Calculated properties

Compound	Space group	Case	Functional	Result	observed
Ca4As2S	No. 139	-	HSE06	E_f -1.35 eV atom⁻¹	-
MgRu2Sb	No. 225	-	derived from r2SCAN+rVV10, and from the RPA on the lowest face (on RPBE's orbitals, with r2SCAN+rVV10's relaxation)	shear modulus times atomic spacing, normalized by the random-phase approximation (RPA) surface energy 14.6	-
K2CuP	No. 63	-	r2SCAN	total magnetic moment per atom 0.00 μB/atom	-
RbLi2PSe4	I-42m	-	r2SCAN+rVV10	volume per atom 25.4 Å³/atom	-
KPd3Hg2	P6/mmm	(21-31) surface	r2SCAN	E_surf 0.85 J m-2	-
Hf3Co	No. 63	(021) surface plane	r2SCAN	E_surf 2.08 J m-2	-
K4Au7Ge2	R-3m	(10-17) surface	r2SCAN	work function φ 3.17 eV	-
Ga16Al16SbAs31	No. 42	(112) surface plane	r2SCAN	E_surf 0.78 J m-2	-
ThNi5Si3	No. 62	-	r2SCAN	total magnetic moment per atom 0.00 μB/atom	-
nordenskiöldine (CaSn(BO3)2)	-	-	HSE06	theoretical smallest direct band-gap energy E_g,dir 6.23 eV	-
Rb2Ba6Sb5HO	No. 140	-	r2SCAN+rVV10	compression modulus 28 GPa	-
InAl3Sb4	No. 215	substitutional Ti on the In site	the study of a defect (r2SCAN+rVV10, against HSE06's band edges)	defect formation energy at mid-gap under the most favorable growth conditions 1.71 eV	-
V2AlB6	P6/mmm	-	r2SCAN, for its lowest face	E_surf 1.44 J m-2; Φ 4.86 eV	-
orthorhombic SrPbO3	-	-	r2SCAN+rVV10	E_f -2.00 eV atom⁻¹	formation enthalpy -949.4 kJ/mol (powder, 298.15 K, isoperibol solution calorimetry in 6M HCl)
B33 ZrPd	-	-	r2SCAN	volume per atom 19.0 Å³/atom	-
Ti4AlBi2	I4/mcm	-	r2SCAN	compression modulus 84 GPa	-